Computed values

Formula  Symmetry  System  Theory  Remark  Calculated band gap [eV]  measured
Al2Ge4O11  P-1  -0.5% uniaxial strain along [010]  HSE06@PBE  -  4.20  -
Al7As4Sb3  R3m  +1% biaxial strain in the (0001) plane  optB88-vdW  -  0.45  Al7As4Sb3 (alloy, F-43m): band gap = 1.64 eV (film, photocurrent spectrum)
trigonal elemental selenium  P3$_2$21  (0001) in-plane biaxial strain of -1%  r²SCAN+D3(BJ)  -  0.99  unstrained Se (P3121): band gap = 1.86 eV
AlBN2  Amm2  -  rev-vdW-DF2  -  2.51  -
monoclinic Ge$_3$SeTe$_2$  C2/m  at 4 gigapascals  HSE03  -  0.17  -
LaAlSi  I41md  -  r²SCAN  -  0.00  -
Pb2TiHfO6  Pmm2  -  r²SCAN0  -  4.50  -
tetragonal HgInAlTe$_4$  I-4  -1.2% uniaxial deformation along [110]  PBEsol  -  0.94  -
orthorhombic aluminium tantalate  Cmc2$_1$  with the lattice vectors of ScTaO$_4$  PBE+U  -  3.49  -
cubic Ba$_2$ZrTiO$_6$  Fm-3m  at 5 gigapascals  r²SCAN0  -  4.96  Ba2ZrTiO6 (alloy, Pm-3m) at ambient pressure: band gap = 3.3 eV (diffuse reflectance)
Cd2ZnTe3  Cm  +1% uniaxial strain along [001]  PBE  -  0.56  -
orthorhombic CoPdGe$_2$  Pmn2$_1$  +1.5% uniaxial deformation along [100]  LDA  -  0.00  -
tetragonal SnSeN$_2$S  I-4m2  -  r²SCAN  -  0.00  -
trigonal Pb$_2$SeTe  P3m1  -  PBE0  -  2.15  PbSe0.5Te0.5 (alloy, Fm-3m): band gap = 0.3 eV (300 K, optical gap)
hexagonal InBiS$_2$  P-6m2  at 6 gigapascals  AM05  -  0.00  -
trigonal Mg$_4$As$_2$S  P3m1  P3m1 configuration, 25% heteroatomic pairs  HSE06  -  0.00  -
2H-carborundum  P6$_3$mc  (0001) in-plane biaxial strain of +2%  GW (G0W0@PBE)  -  3.25  unstrained SiC (2H, P63mc): band gap = 3.2 eV
tetragonal B$_2$PN  P-4m2  -  PBE  -  0.48  -
trigonal InGaN$_2$  P3m1  -  HSE06  -  1.27  In0.5Ga0.5N (alloy, wurtzite, P63mc): band gap = 1.75 eV (film, 295 K, optical absorption)
monoclinic Hf$_3$Ti$_3$N$_4$O$_6$  Cm  (001) in-plane biaxial strain of +2.4%  PBE  -  1.97  -
B1 lead(II) telluride  -  +2.4% uniaxial deformation along [001]  PBE  -  0.90  unstrained PbTe (rock salt, Fm-3m): band gap = 0.19 eV (4 K, earlier experiment)
beta-tin Si  I41/amd  +1.5% uniaxial strain along [110]  PBEsol  -  0.00  unstrained Si (phase not stated): band gap = 1.12 eV (indirect, intrinsic)
CdSnO3  R32  +1.6% biaxial strain in the (11-20) plane  PBE+D3(BJ)  -  0.48  unstrained CdSnO3 (perovskite): band gap = 3.0 eV
monoclinic Sn$_2$SiS$_4$  P2$_1$/c  uniaxially strained by +4.5% along [010], zero transverse strain  HSE06@PBE  -  2.69  unstrained Sn2SiS4 (monoclinic, P21/c): band gap = 2.0 eV
CoSBr  -  2D sheet  PBE  -  0.00  -
SiSe2  P3121  -  HSE06@PBE  -  2.56  SiSe2 (phase not stated): band gap = 2.4 eV
t-lanthanum orthoniobate  -  at 6 gigapascals  r²SCANh  doubtful: the step to a band edge, which was taken from another method's bands, may not hold here  5.48  LaNbO4 (monoclinic fergusonite, C2/c) at ambient pressure: band gap = 4.35 eV (powder, UV-vis diffuse reflectance)
NaCl-type rubidium iodide  -  -  HSE06@PBE  -  4.74  band gap = 6.1 eV (rocksalt)
orthorhombic PbCd$_4$Se$_5$  Imm2  (010) in-plane biaxial strain of +1.5%  HSE06@PBE  -  1.60  -
CaSrTi2O6  P4mm  +3% biaxial strain in the (001) plane  GLLB-SC  -  3.81  -
orthorhombic NbW$_3$S$_8$  Imm2  -  PBEsol  -  0.00  -
trigonal AlBP$_2$  P3m1  -  r²SCAN+D3(BJ)  -  0.62  -